With r²SCAN, we obtain for a neutral Ti-on-S antisite in TiS in P-6m2 (36-atom cell) a density of states within about 0.4 eV of the Fermi level of 0.412 states/eV per atom.

Calculations on substitutional Cl on the Se site (Cl_Se) (next to 3 Ga) in GaIn3Te2Se2 in No. 156 (1 in 8) with DFT-LDA (remark: doubtful) yield a net spin moment of the cell of 0.011 μB and a largest spin moment on one atom of 0.001 μB.

Calculations on a neutral In-on-Ga antisite (In_Ga) in AlGa2InP4 in No. 115 (32-atom cell, from the pure elements) with GGA-PBEsol yield a formation energy of 0.47 eV.

With PBEsol+D3, we obtain for the (11-20) surface of InAlN2 in P3m1 (6.6 Å film) an electron affinity of 4.22 eV.

Calculations on the (100) surface of rutile MoO2 in P42/mnm (7.0 Å film) with DFT-LDA (remark: doubtful) yield a net magnetic moment of 0.08 μB per atom.

With LAK, we obtain for the GaIn4As4Sb(11-20) surface in No. 160 (8.6 Å film) an ionization potential of 5.08 eV.

Calculations on the HgCdSSe(11-20) surface in No. 160 (6.4 Å film) with GGA-PBE yield an electron affinity of 4.35 eV.

With GGA-PBE, we obtain for Se substituting for N (site 2 of 3) in LaY4N5 in R-3m (1 in 15) a lattice constant a of 3.564 Å, a lattice constant c of 43.83 Å, a mean distance from the doped site to its 6 nearest neighbours of 2.723 Å and a change in volume per atom of 3.722 %.

With PET-MAD-S 1.6+D3(BJ) (machine-learned potential), we obtain for BiSbI6 in No. 149 a volume of 41.7 Å³ per atom.

Calculations on ThHfSi2O8 in No. 119 with GGA-PBEsol yield a lattice constant a of 6.877 Å and a lattice constant c of 6.113 Å.

Calculations on WGeSi in No. 107 with GGA-PBE (remark: without LO-TO splitting) yield a highest zone-center phonon frequency of 362 cm⁻¹.

Calculations on a neutral In-on-Al antisite in In2AlGaO6 in R3 (40-atom cell, from the pure elements) with MACE-MPA-0+D3(BJ) (machine-learned potential) yield a formation energy of 3.86 eV.

Calculations on the (100) surface of Sr2HfSnO6 in I4/m (11.5 Å film) with r²SCAN yield an electron affinity of 2.99 eV.

With GGA-PBE, we obtain for substitutional B on the C site (B_C) (site 3 of 4) in 8H-silicon carbide in No. 186 (12.5% B) (remark: doubtful) a net spin moment of the cell of 0.111 μB and a largest spin moment on one atom of 0.022 μB.

Calculations on substitutional P on the S site (P_S) (site 2 of 5) in Zn2Cd2MgS5 in No. 160 (1 in 20) with r2SCAN+D3(BJ) yield a net spin moment of the cell of 0.932 μB and a largest spin moment on one atom of 0.301 μB.

Calculations on In2PSb in P-4m2 with PBEsol+D3(BJ) yield a bulk modulus of 58 GPa.

With PBE+D3(BJ), we obtain for a neutral Li interstitial in WMoSe2Te2 in P3m1 (24-atom cell) a largest shift of a host atom of 0.092 Å.

With PBEsol+D3(BJ), we obtain for a neutral S vacancy (site 4 of 4) in Be2Zn3S4Se in R3m (40-atom cell) a calculated widest gap near the Fermi level of 0.845 eV and a calculated gap between filled and empty levels of 0.845 eV.

Calculations on a neutral missing Te atom (v_Te) (next to 3 Sb) in a sheet of Bi2Sb2Se3Te3 (20-atom cell) with DFT-LDA (remark: doubtful) yield an electron affinity of 4.96 eV.

With r²SCAN, we obtain for the hexagonal lanthanum oxysulfide(10-11) surface in No. 164 (12.4 Å film) a calculated band gap of 3.25 eV.

With DFT-LDA, we obtain for zinc telluride a volume of 26.7 Å³ per atom. In experiments on it, the volume is 28.22 Å³/atom (diffraction).

Calculations on CdCaY4Se8 in No. 216 with GGA-PBEsol yield a mean electron effective mass of 0.28 electron masses.

Calculations on Li2NbBiO6 in R-3 with GGA-PBE yield a lattice constant a of 5.266 Å and a lattice constant c of 14.46 Å.

With HSE06@PBE, we obtain for a 2D sheet of orthorhombic lead(II) oxide (2 layers) an ionization potential of 5.61 eV.